DFT results

Calculations on RuAl3 (P63/mmc) (-1% biaxial strain in the (11-20) plane) with PBEsol yield a volume of 15.0 Å³/atom.
Calculations on Pb₈Te₃SeH₈ (C2/m) with AM05 yield a density of states within about 0.4 eV of the Fermi level of 0.168 states/eV per atom.
With r2SCAN, we obtain for Nb3MoRu2 (P4/mmm) an energy of formation of -0.26 eV/atom.
With v2-sregTM, we obtain for IrCu₂Al₄ (Cmmm) (at 3 GPa) a calculated band gap of 0.00 eV.
Calculations on ReSSe (R3m) with r2SCAN+rVV10 (remark: doubtful: it relaxed to a cell whose proportions differ from the given one's by over 8%) yield a volume of 19.6 Å³/atom.
Calculations on CrSi (P2₁3) with r2SCAN yield a volume of 11.8 Å³/atom. When CrSi (P213) is measured, the volume is 12.33 Å³/atom (diffraction).
With optB88-vdW, we obtain for Hf₃C₂ (P4/mbm) (on the lattice of Hf3B2) a calculated band gap of 0.00 eV.
With rMS-RPBEl, we obtain for ordered Mg₀.₂Zn₀.₈Se₀.₈Te₀.₂ (R3m) (remark: doubtful: it includes the strain energy of another functional's geometry) an energy of formation of -0.64 eV/atom.
Calculations on LaLi5 (F-43m) with HSE06 yield a density of states within about 0.2 eV of the Fermi level of 0.474 states/eV per atom, a shear modulus (Hill average) of 8.64 GPa, a Young's modulus (Hill average) of 22.28 GPa, an elastic constant C11 of 28.89 GPa, an elastic constant C12 of 12.08 GPa and an elastic constant C44 of 8.79 GPa.
With PBEsol+DMFT, we obtain for YLuNi2In4 (Amm2) a largest lasting moment of a d shell in the paramagnet of 0.030 μB, a largest instantaneous moment of a d shell of 0.983 μB and a mass enhancement of the quasiparticles of 1.082.
With PBEsol, we obtain for ScNiPd₃In (R3m) a volume of 15.9 Å³/atom.
With HSE12s+SOC, we obtain for ordered MoReS₃.₅Se₀.₅ (P3m1) (at 1.5 GPa) a calculated band gap of 0.00 eV.